Simulation summary

## Al1 Si1 Tc1 in Fdd2, No. 43
r2SCAN results
theoretical direct band gap: 1.15 eV

## Bi3 Br1 Cl2 Te3 in P31m, No. 157
HSE06 results
theoretical direct band gap: 1.82 eV

## Ba1 F4 Ni1 in Cmc2₁, No. 36
HSE06 results
theoretical direct band gap: 6.18 eV

## KAgTe in P4/nmm
HSE06 results
theoretical direct band gap: 1.62 eV

## Au1 Cs1 Te1 in Pmma, No. 51
HSE06 results
theoretical direct band gap: 1.81 eV

## O3 Pb1 Zr1 in Amm2, No. 38
r2SCAN results
theoretical direct band gap: 3.37 eV

## Au1 Rb1 in Cmcm, No. 63
HSE06 results
theoretical direct band gap: 0.29 eV

## Mo1 O7 P2 in C2, No. 5
r2SCAN results
theoretical direct band gap: 0.52 eV

## Gd3 Rb1 S5 in Cmcm, No. 63
PBE results
theoretical direct band gap: 1.01 eV

## In1 S1 Se1 Tl1 in P6₃mc, No. 186
HSE06 results
theoretical direct band gap: 1.59 eV

## Co1 O5 Si1 Sr1 in P1̄, No. 2
r2SCAN+U results
theoretical direct band gap: 0.74 eV

## Ge3 Ir1 P3 in Cm, No. 8
HSE06 results
theoretical direct band gap: 1.93 eV

## Cr3 O10 V3 in P1̄, No. 2
r2SCAN+U results
theoretical direct band gap: 1.05 eV

## beta-Cu₂HgI₄
HSE06 results
theoretical direct band gap: 1.78 eV
experimental value: Cu2HgI4 (I-42m): band gap 1.96 eV (film, optical measurement)

## Ba3 O6 Tm2 in R3̄c, No. 167
HSE06 results
remark: 4f levels left out
theoretical direct band gap: 5.01 eV

## K2 O16 Sb2 Si5 in P1, No. 1
r2SCAN results
theoretical direct band gap: 3.44 eV